First-principles data

formula & symmetry & system & method & remark & result & experimental value \\
\hline
AgCu₅ & P4/mmm & -1.5% axial strain in the [110] direction & r²SCAN+SOC & - & volume per atom 12.4 Å³/atom & - \\
MgZn3Se4 & P-43m & - & DFT (r2SCAN) & - & volume per atom 23.6 Å³/atom & - \\
rock-salt scandium(III) nitride & Fm3̄m & +4.5% axial strain in the [111] direction & hybrid DFT (HSE06) & - & lowest zone-center optical phonon frequency (negative if imaginary) 274.1 1/cm & - \\
ordered GaAs₀.₆Sb₀.₄ & R3m & - & hybrid DFT (HSE06) & - & calculated minimum direct band gap 0.222 eV & GaAs0.6Sb0.4 (alloy, F-43m): band gap 0.95 eV (298 K, E0 transition; flash-evaporated films and bulk samples, optical measurement) \\
AlAs (aluminium arsenide) & - & - & DFT (r2SCAN) & without LO-TO splitting & highest optical phonon frequency at Γ 358 1/cm & highest zone-centre phonon 363 cm⁻¹ (zinc blende, Raman) \\
MoVS2Se2 & P3m1 & at 1 GPa & HSE12s & - & highest spin magnetic moment among all atomic sites 1.192 μB & - \\
Hf₂NbAlC₄ & Pmmm & using the Hf₂ZrAlC₄ cell parameters & DFT (PBEsol) & - & calculated E_g 0.00 eV & - \\
ZrPd₂ & I4/mmm & - & N12 & - & density of states within about 0.2 eV of the Fermi energy 0.622 states/eV per atom; mean magnitude of the group velocity on the Fermi surface 3.728 10⁵ m/s & - \\